First-principles data

Formula; Symmetry; System; Theory; Remark; Result; expt.
ZnBeScAlO5; Pc; -; r2SCAN meta-GGA; -; magnetic moment per atom 0.0 μ_B/atom; -
orthorhombic niobium gallium silicide NbGaSi; Cmcm, no. 63; -; r2SCAN meta-GGA; -; magnetic moment per atom 0.0 μ_B/atom; -
perovskite barium zirconium sulfide; Pnma, no. 62; elements: metals; r2SCAN+rVV10; -; formation energy of the most stable exchange antisite pair 3.81 eV; -
trigonal lithium gallium nitride Li₃Ga₂N₃; P3m1, no. 156; -; r2SCAN meta-GGA; -; volume per atom 10 Å3/atom; -
hexagonal calcium magnesium telluride CaMg₂Te₃; P6₃/mmc, no. 194; -; r2SCAN meta-GGA; -; "crystal density 4.62 g/cm3; energy above the convex hull of competing phases 60 meV per atom; E_coh per atom 3.34 eV atom⁻¹"; -
Pb4La2SnTe9; C2/m; (011) surface; r2SCAN+rVV10; -; specific surface energy 0.3 J m-2; -
monoclinic ordered Cs₀.₅Rb₀.₅SnI₂Br; P2₁, no. 4; -; r2SCAN+rVV10; -; magnetic moment per atom 0.0 μ_B/atom; -
monoclinic actinium cobalt tungsten oxide Ac₄Co₃WO₁₂; P2₁/c, no. 14; ion: O, by: vacancy, directions: 3; r2SCAN+U (on a learned potential's structures, which DFT didn't relax again where its forces were small, with any size correction from that potential's own relaxations); here with no correction for the supercell's size; 3D O vacancy migration barrier 0.35 eV; -
triclinic Al₂Cd₁₇Si₆O₃₂; P-1, no. 2; -; HISS; -; "calculated HISS band gap 3.83 eV; calculated HISS minimum direct gap minus fundamental gap 0.00 eV"; -
monoclinic ScSbO₄; P2/c, no. 13; -; r2SCAN+rVV10; -; me* 0.48 m₀; -
rhombohedral Mg₁₀Sb₂Te₇; R-3m, no. 166; (11-20) facet; r2SCAN+rVV10; -; specific surface energy 0.6 J m-2; -
triclinic lutetium yttrium manganese oxide LuY₈Mn₇O₂₄; P-1, no. 2; -; r2SCAN+U; -; "crystal density 5.91 g/cm3; energy above the convex hull of competing phases 30 meV per atom"; -
orthorhombic silicon carbide (SiC); Pnma, no. 62; -; r2SCAN meta-GGA; -; volume per atom 10 Å3/atom; SiC (R3m): volume 10.33 Å³/atom (diffraction)
orthorhombic InTi₃₆MgSi₁₆N₁₈; Amm2, no. 38; -; r2SCAN meta-GGA; -; bulk modulus K 187 GPa; -
tetragonal V-Mn-Fe compound V₉Mn₈Fe₂; I4/mmm, no. 139; -; r2SCAN meta-GGA; -; magnetic moment per atom 0.3 μ_B/atom; -
tetragonal ordered Mg₃.₂₅Zn₁.₇₅SbO₇F; I-42m, no. 121; -; HSE06 hybrid DFT; -; calculated band gap 3.4 eV; -